tetragonal lead titanium oxide (PbTiO₃) (I4/mcm, #140)
functional: DFT-PBEsol
energy of formation: -2.4 eV per atom
experiment: PbTiO3 (macedonite, P4mm): formation enthalpy = -1198.7 kJ/mol (298.15 K)

tetragonal CaIn₂Si₂ (P4mm, #99)
functional: DFT-PBEsol
energy of formation: 0.0 eV per atom

trigonal HfZr₂N₃ (P3̄m1, #164)
functional: WC
remark: doubtful: it includes the strain energy of another functional's geometry
energy of formation: -2.2 eV per atom

Ga5P2N2As (Cm)
functional: PBE+D3(BJ)
remark: doubtful: it includes the strain energy of another functional's geometry
energy of formation: -0.3 eV per atom

rhombohedral Mg₂NiZnSn₂ (R3m, #160)
functional: DFT-PBEsol
energy of formation: -0.2 eV per atom

trigonal InGaNAs (P3m1, #156)
functional: DFT (LDA)
remark: doubtful: it includes the strain energy of another functional's geometry
energy of formation: -0.1 eV per atom

trigonal InGaSeTe (P3m1, #156)
functional: DFT-r2SCAN
remark: doubtful: it includes the strain energy of another functional's geometry
energy of formation: -0.5 eV per atom

cubic Nb₆AlIr (Pm3̄, #200)
functional: PW91
energy of formation: -0.3 eV per atom

monoclinic Sc₃AlGa₂N₆ (C2/m, #12)
functional: DFT-PBE
energy of formation: -1.1 eV per atom

orthorhombic Pd₃Ru₂PtSi₃ (Amm2, #38)
functional: MACE-MPA-0 (machine-learned potential)
energy of formation: -0.6 eV per atom

hexagonal In₂SeS (P6₃mc, #186)
functional: MACE-MPA-0+D3(BJ) (machine-learned potential)
energy of formation: -0.5 eV per atom

cubic CdHg₃Te₄ (P4̄3m, #215)
functional: DFT-PBEsol
energy of formation: -0.2 eV per atom

Td-tungsten telluride
functional: PBE+D3(BJ)
energy of formation: -0.1 eV per atom
experiment: formation enthalpy = -38 kJ/mol, or -0.131 eV/atom (single crystal, 298.15 K, fluorine combustion calorimetry)

monoclinic dicopper tin trisulfide
functional: PET-MAD-S 1.6 (machine-learned potential)
energy of formation: -0.4 eV per atom
experiment: formation enthalpy = -264 kJ/mol (from its formation enthalpy from sulphides)

orthorhombic Ti₂NbVO₈ (Immm, #71)
functional: DFT-PBEsol
remark: doubtful: it includes the strain energy of another functional's geometry
energy of formation: -2.8 eV per atom

Sn7Ge3Si2 (P3m1)
functional: PET-MAD-S 1.6 (machine-learned potential)
energy of formation: 0.1 eV per atom